With HSE06+D3(BJ), we obtain for TlClBr2 in P1 a calculated lowest direct bandgap of 2.739 eV, a GH of 6.98 GPa, an E_VRH of 18.17 GPa and a Poisson's ratio from the Hill-averaged bulk and shear moduli of 0.300.

With DFT-PBEsol, we obtain for BeO in P42/mnm a calculated lowest direct bandgap of 7.087 eV. When BeO (wurtzite, P63mc) is measured, the band gap is 10.5 eV (approximate value).

With DD-PBE0, we obtain for CaSrNBr in R-3m, #166 a calculated lowest direct bandgap of 3.721 eV.

With SCAN0, we obtain for NaNbTe2 in P-6m2 a calculated lowest direct bandgap of 1.996 eV.

Calculations on Sn2HfO6 in P-31m, #162 (+1.2% [0001] uniaxial strain) with DFT-PBEsol yield a calculated lowest direct bandgap of 2.910 eV.

With DFT-PBEsol, we obtain for InCuCd2S4 in I-42m, #121 a calculated lowest direct bandgap of 0.253 eV.

With r2SCAN0, we obtain for TaCs2OI4Br in I4mm, #107 a calculated lowest direct bandgap of 3.070 eV.

With evGW0@PBEsol, we obtain for Mo3S2Se3Te in Cm, #8 a calculated lowest direct bandgap of 1.554 eV.

With rev-vdW-DF2, we obtain for calcium titanate-type Al2MgO4 a calculated lowest direct bandgap of 5.319 eV.

With vdW-DF3-opt1, we obtain for MgTe in Fm-3m (+1.5% biaxial strain in the (111) plane) a calculated lowest direct bandgap of 1.983 eV. Experiment gives unstrained MgTe (F-43m) a band gap of 3.5 eV (quoted in the Experimental column of Table 1).

Calculations on Al3Ga5Sb8 in P3m1, #156 with DFT (LDA) yield a calculated lowest direct bandgap of 0.260 eV.

With HSEsol, we obtain for K4IClBr2 in I-4, #82 (+1.5% (001) biaxial strain) a calculated lowest direct bandgap of 4.978 eV.

Calculations on SnCu2MgSe4 in I-4, #82 (+4.5% shear deformation between [110] and [001]) with DFT-HSE06 yield a calculated lowest direct bandgap of 0.885 eV.

Calculations on CuScTe2 in R3m, #160 with r2SCAN0 (remark: doubtful: the step to a band edge, which was taken from another method's bands, may not hold here) yield a calculated lowest direct bandgap of 2.248 eV.

Calculations on GaIn3Se3S in R3m, #160 (under 2 GPa pressure) with HSE06+D3(BJ) yield a calculated lowest direct bandgap of 1.310 eV.

With MS2, we obtain for K2CdZnP2 in P-6m2 a calculated lowest direct bandgap of 0.468 eV.

With vdW-DF-cx, we obtain for B7N5P2 in I-4m2, #119 (under 5 GPa pressure) a calculated lowest direct bandgap of 1.105 eV.

Calculations on BaLa2SnO6 in R3 (-1.5% uniaxial strain along [0001]) with DFT-HSE06 yield a calculated lowest direct bandgap of 5.099 eV.

Calculations on Al2SnS in I-42d with HSE12s yield a calculated lowest direct bandgap of 1.839 eV.

With DD-r2SCANH, we obtain for Al2GaInN4 in I-4, #82 (-1.5% (001) biaxial strain) a calculated lowest direct bandgap of 3.867 eV.

Calculations on Ca2Sr6N4Se in R3m, #160 with DFT-PBEsol yield a calculated lowest direct bandgap of 0.319 eV.

With DFT-r2SCAN, we obtain for Al2MgGeN4 in I-42m, #121 (+3% (100) biaxial strain) a calculated lowest direct bandgap of 3.546 eV.

Calculations on Cd3Mg2S3Se2 in R3m, #160 (-3% (0001) biaxial strain) with HSE03 yield a calculated lowest direct bandgap of 1.589 eV.

With DFT-HSE06, we obtain for Li2GeO3 in Cmc2_1, #36 a calculated lowest direct bandgap of 5.699 eV. When Li2GeO3 (Cmc21) is measured, the optical gap is 6.0 eV.